PBEsol predicts that purple plague (gold dialuminide) (uniaxial [111] strain of +0.5%) has a volume per atom of 18.1 Å^3/atom. In experiments on unstrained AuAl2 (Fm-3m), the volume is 18.00 Å³/atom (diffraction).